Computed values

## AlB2-type TaB2
AM05 results
mean density of states in a window of roughly ±0.4 eV centred on E_F: 0.327 states/eV per atom
direction-averaged ω_p: 9.284 eV
ab-plane unscreened plasma frequency: 9.131 eV
c-axis unscreened plasma energy: 9.583 eV
ρ_0λ averaged over transport directions: 5.649 10⁻¹⁶ Ω m²
basal-plane resistivity scaling figure of merit (ρ_0λ): 5.784 10⁻¹⁶ Ω m²

## orthorhombic Cs1 Li2 O4 Rb1 Zn2 (C222), +1% uniaxial strain along [001]
GGA-PBEsol results
remark: without LO-TO splitting
ω_max(Γ): 541 1/cm

## rhombohedral As3 Ga1 In4 Sb2 (R3m), at 1.5 GPa
GGA-PBEsol results
volume per atom: 28.8 Å³ per atom

## tetragonal TaIrGa5 intermetallic (P4/mmm)
HSE results
remark: doubtful
mean density of states in a window of roughly ±0.2 eV centred on E_F: 0.307 states/eV per atom

## tetragonal La2YSn intermetallic (P4/mmm)
GGA-PBEsol results
heat of formation: -0.50 eV per atom

## tetragonal gold silicide (Au4Si) (I-42m), -1.5% uniaxial strain along [110]
PET-OMat-S (machine-learned potential) results
lowest Γ-point phonon frequency excluding acoustic modes (imaginary reported as negative): 27.14 1/cm

## rhombohedral cesium lithium hydride (CsLiH2) (R3m)
MACE-MPA-0 (machine-learned potential) results
remark: without LO-TO splitting
ω_max(Γ): 833 1/cm

## orthorhombic Ag1 P1 Se1 (Pnma)
SOGGA results
volume per atom: 21.6 Å³ per atom

## rhombohedral sodium platinum selenide (NaPt2Se3) (R-3m)
LDA results
volume per atom: 21.8 Å³ per atom

## cubic CdS (F-43m), +1% uniaxial strain along [001]
HISS results
calculated minimum vertical band gap: 2.551 eV
observed: unstrained CdS (sphalerite, F-43m): band gap 2.42 eV (298 K)

## trigonal Au5Cu intermetallic (P-3m1)
r²SCAN results
mass density: 17.40 g/cm^3
mean nearest-neighbour distance: 2.771 Å
a: 2.895 Å
lattice parameter c: 13.79 Å
⟨d⟩ from the Au site to its 12 NNs: 2.889 Å

## tetragonal aluminum gallium selenide (AlGaSe5) (I-4)
SevenNet-0 (machine-learned potential) results
shear sound speed (polycrystalline): 1.743 km s⁻¹
elastic-constant Debye temperature T_D: 192.0 K

## tetragonal lithium calcium aluminum oxide (LiCa2AlO4) (I-42m)
GGA-PBEsol results
volume per atom: 13.8 Å³ per atom

## cubic YPdCd4 intermetallic (F-43m)
HSE results
volume per atom: 21.5 Å³ per atom

## wurtzite GaP, at 1.5 GPa
r²SCAN results
remark: without LO-TO splitting
ω_max(Γ): 383 1/cm
observed: GaP (zinc blende, F-43m) at ambient pressure: highest zone-centre phonon 367 cm⁻¹ (Raman spectroscopy)

## monoclinic calcium lead iodide (Ca2PbI6) (C2/m)
LDA results
harmonic average of the effective mass of holes over crystal directions: 0.867 m₀

## InB2P2Sb (P3m1)
PET-MAD-S 1.6 (machine-learned potential) results
heat of formation: 0.14 eV per atom

## monoclinic Al1 As1 In3 N3 (Cm)
GGA-PBEsol results
volume per atom: 16.5 Å³ per atom

## SiSn (P63mc), -2% biaxial strain in the (0001) plane
GGA-PBEsol results
lowest Γ-point phonon frequency excluding acoustic modes (imaginary reported as negative): 28.14 1/cm

## thortveitite-type Sc2Si2O7, at 12 GPa
rigid-ion Morse (force field) results
volume per atom: 11.0 Å³ per atom
observed: Sc2Si2O7 (C2/m) at ambient pressure: volume 11.47 Å³/atom (diffraction)

## tetragonal cadmium zinc sulfide (CdZnS2) (P-4m2), +1.6% uniaxial strain along [001]
DSH results
calculated minimum vertical band gap: 2.925 eV

## monoclinic scandium indium aluminum nitride (Sc2InAlN4) (Pm), +1% biaxial strain in the (010) plane
G0W0+BSE results
RI at 589 nm (incl. excitons): 2.622

## tetragonal cesium molybdenum fluoride (Cs2MoF5) (P4/mmm), -0.75% biaxial strain in the (001) plane
r²SCAN results
remark: not the ground state; without LO-TO splitting
ω_max(Γ): 505 1/cm

## La2Rh2AlSi (P4mm)
LDA (VWN) results
mean density of states in a window of roughly ±0.2 eV centred on E_F: 0.495 states/eV per atom

## rhombohedral magnesium cadmium zinc selenide (MgCdZn3Se5) (R3m), on the lattice of MgCdZn3S5
r²SCAN results
remark: without LO-TO splitting
ω_max(Γ): 388 1/cm

## trigonal Cd2 Mg1 Se1 Te2 (P3m1)
r²SCAN results
harmonic average of the effective mass of holes over crystal directions: 0.295 m₀

## 15R-ZnS
r²SCAN results
calculated minimum vertical band gap: 2.762 eV
observed: ZnS (zincblende, F-43m): band gap 3.54 eV (300 K, direct)

## cubic HfAuAl intermetallic (F-43m)
PET-OMAD-S (machine-learned potential) results
heat of formation: -0.54 eV per atom

## rhombohedral Hf3Zr3AuSn intermetallic (R3)
N12 results
heat of formation: -0.33 eV per atom

## tetragonal LaAuAl5 intermetallic (P4/mmm)
PET-OMAD-S (machine-learned potential) results
lowest Γ-point phonon frequency excluding acoustic modes (imaginary reported as negative): 88.87 1/cm

## tetragonal SrHg2In2 intermetallic (I4/mmm)
OFR2 results
volume per atom: 26.5 Å³ per atom

## rhombohedral ZnLaAg2 intermetallic (R-3m)
HSE results
bulk modulus B: 61 GPa